formula  space group  case  method  remark  result  experiment
TaSeS  R3m  1 + 1 superlattice  r²SCAN+D3(BJ)  -  ρ$_{calc}$ 7.685 g/cm³; mean NN distance 2.508 Å; a 3.422 Å; c-axis lattice parameter 18.66 Å; mean Se–neighbor distance (3 nearest neighbors) 2.590 Å; mean S–neighbor distance (3 nearest neighbors) 2.467 Å  -
Mo$_{2}$B$_{3}$  Cmcm  -  SOGGA  -  calculated band gap 0.00 eV  -
PdGa  Pm-3m  -  HSE06  -  E$_{form}$ -0.75 eV/atom  PdGa (P213): formation enthalpy -143 kJ/mol (give or take 0.024, by high-temperature direct synthesis calorimetry)
SrC$_{2}$  C2/m  -  PET-OMat-S+D3(BJ) (machine-learned potential)  -  mean atomic volume 19.0 Å³ per atom  SrC2 (I4/mmm): volume 19.09 Å³/atom (diffraction)
Y2Si3Ge3  C2/m  2 + 2 superlattice  N12  -  mean atomic volume 18.4 Å³ per atom  -
FeNi$_{4}$Pt  Amm2  -  PBEsol  doubtful  electronic DOS in a window of about ±0.4 eV centered on the Fermi energy 1.023 states/eV per atom  -
Cs$_{2}$AuCuTe$_{2}$  C2/m  -  r2SCAN  -  mean atomic volume 43.7 Å³ per atom  -
PdAuSn$_{8}$  C222  periodic 1/1 multilayer  PBEsol  -  E$_{form}$ -0.21 eV/atom  -